First-principles data

At the PBEsol level, CdScAsSe (R3m, No. 160) (remark: doubtful: it relaxed to a cell whose proportions differ from the given one's by over 8%) shows a calculated bandgap energy of 1.47 eV.

According to PET-OMAD-S (machine-learned potential), Al5P2As2Sb (Imm2, No. 44) (remark: without LO-TO splitting) has a highest phonon wavenumber at q = 0 (without LO–TO splitting) of 426 cm-1.

According to r²SCAN+rVV10, CsRbHgF6 (P3m1, No. 156) (remark: doubtful: it includes the strain energy of another functional's geometry) has an enthalpy of formation of -1.99 eV per atom.

At the HSE06 level, Mg2ZnO3 (Cc) shows a calculated direct band gap of 4.148 eV.

According to AM05, Mn3Pb (P6_3/mmc, No. 194) has an enthalpy of formation of 0.43 eV per atom.

According to HSE06, Hf2Ge (I4/mcm) has a lowest optical phonon frequency at Γ (imaginary shown as negative) of 80.72 cm-1.

According to PBEsol, tetragonal LaVO4 (I41/amd) has a bulk modulus B of 116 GPa. When LaVO4 (I41/amd) is measured, the bulk modulus is 93 GPa (nanostructure, high-pressure XRD).

At the HSE06 level, Fr2BaSrF6 (Fm-3m, No. 225) shows a cell parameter a of 9.900 Å, a mass per unit volume of 5.374 g/cc, a ⟨d_NN⟩ of 2.635 Å, a shortest Fr nearest-neighbour distance of 3.501 Å and a largest Fr–ligand distance in the first coordination shell of 3.501 Å.